DFT results

crystal  symmetry  theory  remark  formation enthalpy [eV atom⁻¹]  experiment
KYF2I2  #160  SevenNet-l3i5+D3(BJ) (machine-learned potential)  -  -2.59  -
Sc2GeTe4  #160  rev-vdW-DF2  -  -0.87  -
YSc4GaN6  #99  DFT (PBE)  doubtful: it includes the strain energy of another functional's geometry  -1.50  -
MgCdZn2O4  #99  DFT (PBE)  doubtful: it includes the strain energy of another functional's geometry  -1.46  -
TiMoCN  Cm  DFT-LDA  -  -0.88  -
cubic Laves phase ScIr2  -  SevenNet-l3i5 (machine-learned potential)  -  -0.75  formation enthalpy = -0.6872 eV/atom (powder, direct synthesis calorimetry)
Hf2Si2PBr  #99  revPBE  -  -0.65  -
MnCr2CoGe2  #156  SevenNet-l3i5 (machine-learned potential)  not the ground state  -0.11  -
AgSn8Sb  #21  DFT (PBEsol)  -  0.03  -
CoNiTe2  P-3m1  DFT (PBEsol)  -  -0.19  -
HfZr3S8  #115  r2SCAN+D3(BJ)  -  -1.66  -
Ta4InTe4Se4  F-43m  DFT (r2SCAN)  -  -0.66  -